Calculated properties

Calculations on rhombohedral intermetallic Sc2Mn3Rh [R-3m, #166] with r2SCAN yield a mass density of 6.02 g/cm^3, an energy above the convex hull of competing phases of 33 meV/atom, a crystal binding energy relative to isolated atoms of 4.26 eV per atom and a D(E_F) of 0.73 per eV per atom. With G0W0 with the Bethe-Salpeter equation (from r2SCAN), we obtain for tetragonal potassium aluminum fluoride KAlF4 [P4/mbm, #127] a calculated optical gap E_opt from G_0W_0 plus the Bethe-Salpeter equation of 10.76 eV, a lowest G₀W₀-BSE excitation energy at Q = 0 of 10.79 eV and a calculated exciton binding energy included in the optical gap of 1.67 eV. With r2SCAN+D4, we obtain for orthorhombic TiIBr2 [Cmcm, #63] a mass density of 4.47 g/cm^3. With r2SCAN, we obtain for monoclinic potassium silver sulfide KAg3S2 [C2/m, #12] a mass density of 5.30 g/cm^3, an energy above the convex hull of competing phases of 20 meV/atom and a crystal binding energy relative to isolated atoms of 3.05 eV per atom. With HSEsol, we obtain for orthorhombic NaAlSiS4 [I222, #23] a calculated direct gap E_g^dir of 4.32 eV, a mass density of 2.17 g/cm^3 and an energy above the convex hull of competing phases of -7 meV/atom. Calculations on monoclinic iron tungsten oxide FeWO4 [P2/c, #13] with PBE yield an atomic volume of 12.5 Å3/atom. In experiments on it, the volume is 11.26 Å³/atom (diffraction). Calculations on tetragonal thallium palladium tin sulfide Tl2PdSnS4 [I4/mcm, #140] with HSE06 yield a calculated direct gap E_g^dir of 1.74 eV. Calculations on rhombohedral nickel fluoride NiF3 [R-3, #148] with PBE+U yield a mass density of 4.10 g/cm^3. With PBE, we obtain for USi [Imma] a heat of formation of -0.39 eV per atom. As measured, USi (phase not stated) has a formation enthalpy of -19.2 kcal/mol (298 K). Calculations on cubic tungsten fluoride WF3 [Pm-3m, #221] with PBE0 yield a largest atomic magnetic moment of 1.45 μB, a magnetization of 0.00 T and a ferromagnetic stabilization energy relative to the lowest competing magnetic order of -177 meV per magnetic atom. Calculations on trigonal silver oxide Ag3O [P-31m, #162] with PBE yield a heat of formation of -0.04 eV per atom. Calculations on Mg4VO5 [I4/m] with r2SCAN yield a mass density of 4.01 g/cm^3, an energy above the convex hull of competing phases of 21 meV/atom and a crystal binding energy relative to isolated atoms of 5.38 eV per atom.